First-principles data

* Hf15Ti4C16As4 (space group P-3m1), (0001) surface: r2SCAN+rVV10 specific surface energy 0.14 J/m^2
* Cu2NS4 (space group Pca2_1, No. 29), (010) slab: r2SCAN+rVV10 specific surface energy 0.07 J/m^2
* copper monotelluride (CuTe) (space group P3m1, No. 156): r2SCAN+D4 (remark: with most of the surface rearranged) crystal elongation from the Wulff construction 1
* MgBeSe2 (space group Pna21), (210) surface: r2SCAN+rVV10 specific surface energy 0.57 J/m^2
* cation-ordered rock-salt lithium orthoniobate: HSE calculated smallest direct band-gap energy Eg,dir 5.52 eV, calculated fundamental gap including spin–orbit effects 5.51 eV
* CrIn2SnAs4 (space group I-42m): HSE06+D3 calculated smallest direct band-gap energy Eg,dir 0.32 eV, density 5.55 g/cm³, ΔE vs. competing phases 115 meV/atom
* KHf2S4 (space group Pnma, No. 62), (100) slab: r²SCAN specific surface energy 0.40 J/m^2
* β-BaZn2As2 (space group I4/mmm, No. 139): r2SCANh cell volume per atom 23.1 Å^3/atom [experimental value: BaZn2As2 (Pnma): volume = 23.19 Å³/atom (diffraction)]
* Mg4Rh7As6 (space group Im-3m, No. 229): revTPSS net magnetization 0.00 Bohr magnetons per atom
* spinel Y2CdS4 (space group Fd-3m, No. 227), (100) slab: r²SCAN (remark: may be polar) specific surface energy 0.78 J/m^2
* Zr3Se (space group P4_2/n, No. 86), (001) slab: r²SCAN specific surface energy 1.52 J/m^2
* lanthana (La2O3) (space group Pbcn, No. 60), (100) slab: r²SCAN ionization energy 3.92 eV
* Ga26PbGeAs26 (space group R3m): r2SCANh calculated energy gap 1.23 eV
* Sn2(OH)Cl2F3 (space group C2/m, No. 12): HSE calculated energy gap 4.36 eV
* In2AlN3 (space group Cmc2_1, No. 36), neutral vacant N site: r2SCAN+rVV10 total magnetic moment difference (cell with one vacancy minus perfect cell) 0.00 Bohr magnetons
* Lu4Ni3Si3I (space group Pmm2, No. 25): r²SCAN net magnetization 0.00 Bohr magnetons per atom
* vanadium(II) phosphate (V3(PO4)2) (space group R-3m, No. 166): HSE net magnetization 0.00 Bohr magnetons per atom
* AcTa3O9 (space group Pnma, No. 62), (010) slab: r²SCAN specific surface energy 1.26 J/m^2
* ZnTa27WSi8N40 (space group R3m, No. 160): r²SCAN (remark: with most of the surface rearranged) equilibrium morphology flatness 21.34, fraction of the Wulff shape covered by the predominant {hkl} family 92 %, mean surface energy of the equilibrium morphology 0.33 J/m^2, sphericity of the Wulff shape 0.29
* sodium aluminate (NaAlO2) (space group Pnma, No. 62), (001) slab: r2SCAN+rVV10 specific surface energy 0.81 J/m^2
* Y7Ni22 (space group Fm-3m, No. 225): r²SCAN compression modulus 129 GPa
* Pd3Hg (space group I4/mmm, No. 139): r²SCAN compression modulus 157 GPa
* ordered Na1.5Li0.5SnO3 (space group C2/m, No. 12): r²SCAN shear modulus μ 64 GPa, Young modulus 158 GPa
* Ti2InN MAX phase, (10-10) slab: RPBE DFT (RPBE) adsorption energy for H* -0.38 eV
* BeAl2GeN4 (space group I-42m), (102) surface: r²SCAN specific surface energy 2.45 J/m^2
* Gd2RhAg (space group P4/mmm), (103) surface: r²SCAN specific surface energy 1.03 J/m^2
* Ba6Al2Se9 (space group I4/m, No. 87), neutral vacant Se site: r2SCAN+rVV10 total magnetic moment difference (cell with one vacancy minus perfect cell) 0.00 Bohr magnetons
* vanadium diantimonide (VSb2) (space group I4/mcm, No. 140): GGA-PBEsol density 8.36 g/cm³, ΔE vs. competing phases 23 meV/atom, electronic DOS g(EF) 0.89 per eV per atom
* V6WSe10S4 (space group R3, No. 146): r2SCAN+rVV10 cell volume per atom 19.7 Å^3/atom
* TiTa2Fe2CoAs3 (space group Imm2, No. 44), (100) slab, ISPIN = 1: r²SCAN specific surface energy 2.35 J/m^2
* ordered Fe3Sn0.5Ge0.5 (space group P-6m2, No. 187): r²SCAN highest magnetic moment on any atom 2.75 Bohr magnetons, saturation magnetization 1.73 T, abs(P(EF)) 31 %, energy of the lowest non-ferromagnetic order relative to the ferromagnetic state 59 meV per magnetic atom
* Pd13Be11Ga2 (space group Immm, No. 71): r²SCAN net magnetization 0.00 Bohr magnetons per atom